Simulation summary

With r²SCAN, we obtain for TaCoGe [Pnma] a volume of 13.8 Å^3/atom.
With PBE, we obtain for KCo2Te2 [No. 139] a maximum local magnetic moment of 0.88 μB, a saturation magnetic polarisation J_s of 0.19 T, an abs(P(E_F)) of 24 % and an energy by which FM order is favored over the best competing order of 5 meV per magnetic atom.
With r²SCAN, we obtain for Sr2CuTaO6 [No. 87] a magnetization M of 0.00 Bohr magnetons per atom.
Calculations on BaFeH8 [No. 38] with r²SCAN yield a theoretical VBM–CBM gap of 2.27 eV.
With HSE06, we obtain for CsSn2Br5 [No. 140] a theoretical VBM–CBM gap of 3.09 eV. Experiment gives CsSn2Br5 (I4/mcm) an optical gap of 3.3 eV (powder, diffuse reflectance).
With r²SCAN, we obtain for LiMgAlAs2 [No. 156] a volume of 20.6 Å^3/atom.
Calculations on La3Ac3Sb2Se6 [R3] with HSE06 yield a theoretical E_g (direct) of 1.15 eV.
With r²SCAN, we obtain for CaAg2 [No. 191] an E_form of -0.25 eV/atom. Experimentally, CaAg2 (KHg2 type, Imma) has a formation enthalpy of -72.31 kJ/mol (solution calorimetry).
Calculations on Ni6SiO8 [No. 225] (start: HSE06) with G0W0@HSE06 yield a bandgap from single-shot GW on top of HSE06 of 5.62 eV, a smallest same-spin direct gap from G0W0 on top of HSE06 of 5.78 eV, a spin splitting of the conduction band edge (HSE06+G0W0) of 0.00 eV and a valence band edge spin splitting (HSE06+G0W0) of 0.00 eV.
With r²SCAN, we obtain for RbCoS2 [No. 122] a magnetization M of 0.00 Bohr magnetons per atom.
With r2SCAN+rVV10, we obtain for LiAgF3 [No. 9] a theoretical VBM–CBM gap of 0.95 eV.
Calculations on LaFe4Si3O12 [No. 148] with r2SCAN+U yield a volume of 9.4 Å^3/atom.
With PBE, we obtain for CsBeSbAs [I4/mmm] a theoretical VBM–CBM gap of 0.00 eV.
With HSE06, we obtain for Cs2LiIrF6 [Fm-3m] a theoretical VBM–CBM gap of 4.41 eV.
With r²SCAN, we obtain for Sr3Zn2Ga4 [P-3m1] a mass per unit volume of 4.84 g cm⁻³, a decomposition energy (negative if stable) of 17 meV/atom, an E_coh per atom of 2.65 eV/atom and a D(E_F) of 0.62 per eV per atom.
Calculations on ordered Na0.25Li0.75N [No. 47] (NSP calculation) with r²SCAN yield a volume of 10.8 Å^3/atom.
Calculations on CuFeF6 [No. 13] with r²SCAN yield a mass per unit volume of 4.03 g cm⁻³ and an E_coh per atom of 3.88 eV/atom.
With r²SCAN, we obtain for KBaAg4 [No. 191] a shear modulus of 13 GPa and a Young's modulus of 33 GPa.
Calculations on GaTeBr [No. 164] with HSE06 yield a theoretical E_g (direct) of 2.52 eV.
With r2SCAN+U, we obtain for KFePdF6 [Imma] a theoretical E_g (direct) of 1.60 eV.
Calculations on CeNF [P4/nmm] with r²SCAN yield an E_form of -2.84 eV/atom.
Calculations on Mg2Co2O(OH)7 [No. 6] with r²SCAN yield a mass per unit volume of 3.42 g cm⁻³, a decomposition energy (negative if stable) of 41 meV/atom and an E_coh per atom of 4.24 eV/atom.
Calculations on Y4AsP2 [No. 123] with PBE yield a magnetization M of 0.00 Bohr magnetons per atom.
With r2SCAN+rVV10, we obtain for Ba2InO2N [No. 36] an E_form of -1.85 eV/atom.